Co2NdP2 [No. 139] / DFT (PBEsol) / cell parameter a: 3.785 Å / unit-cell parameter c: 9.742 Å / volumetric mass density: 7.711 g/cm^3 / mean nearest-neighbour distance: 2.366 Å / shortest interatomic distance d_min: 2.215 Å; vs observed: a = 3.891, c = 9.687 Å (295 K, powder X-ray diffraction)